{"compound": "cubic BaZrO3", "space_group": "Pm-3m", "method": "HISS", "calculated band gap [eV]": 5.55, "experimental value": "band gap 5.0 eV (perovskite, powder, optical spectroscopy)"}
{"compound": "FeCo2Pt", "space_group": "#123", "method": "vdW-DF-cx", "remark": "doubtful: it includes the strain energy of another functional's geometry", "formation energy [eV per atom]": -0.08}
{"compound": "NbAl3CN3", "space_group": "#156", "method": "PET-OMat-S (machine-learned potential)", "lowest optical phonon at the zone centre (negative if imaginary) [cm⁻¹]": 35.01}
{"compound": "ordered Si0.5Ge0.4Sn0.1", "space_group": "#44", "method": "HSE06", "calculated smallest direct gap [eV]": 0.667}